Calculated properties

AgF₄Fe in Cmmm, uniaxially strained by -0.5% along [100] by PBEsol -> cell length a 7.269 Å, lattice parameter b 7.408 Å, cell length c 3.134 Å, density ρ 4.717 g cm⁻³, mean NN distance 2.006 Å, minimum first-shell distance around Fe 1.885 Å
HfZr2TiSe8 in P2/m, -0.5% biaxial strain in the (100) plane by r2SCAN+D3(BJ) -> cell length a 6.149 Å, lattice parameter b 3.703 Å, cell length c 12.81 Å, density ρ 5.922 g cm⁻³, mean NN distance 2.622 Å, minimum first-shell distance around Zr 2.656 Å
Co₃O₁₂Ru₄Sr in Im-3 by PBE+U -> cell length a 7.542 Å
NbO₆Sr₂Ti in P4/mmm, uniaxially strained by +0.8% along [001] by PBEsol -> cell length a 3.953 Å, cell length c 7.983 Å, density ρ 5.484 g cm⁻³, mean NN distance 2.125 Å, minimum first-shell distance around O 1.977 Å, distance from oxygen to the furthest atom in its first coordination sphere 2.010 Å
Se₈SiSn₃ in P-3m1 by PBE+D3(BJ) -> cell length a 3.747 Å, cell length c 24.07 Å, density ρ 5.765 g cm⁻³, mean NN distance 2.669 Å
Heusler Co₂SnTi in Fm-3m by PBEsol -> cell length a 6.005 Å, density ρ 8.726 g cm⁻³, mean NN distance 2.600 Å; vs expt.: a = 6.06 Å (AlCu2Mn type, powder), density 8.49 g/cm³ (AlCu2Mn type, X-ray density)
O₉Pb₃TiZr₂ in Cmmm, external pressure of 12 GPa by r²SCAN -> cell length a 5.678 Å, lattice parameter b 17.12 Å, cell length c 3.990 Å, density ρ 8.531 g cm⁻³, mean NN distance 2.088 Å
aluminium oxide (Al₂O₃) in Pna2₁, (001) plane strained biaxially by +1% by r²SCAN -> cell length a 4.885 Å, lattice parameter b 8.394 Å, cell length c 8.876 Å, density ρ 3.722 g cm⁻³, mean NN distance 1.803 Å, minimum first-shell distance around O 1.749 Å; vs expt.: Al2O3 (Pna21): a = 4.844, b = 8.33, c = 8.955 Å (diffraction, on the paper's own axes); unstrained Al2O3 (κ, Pna21): density 3.72 g/cm³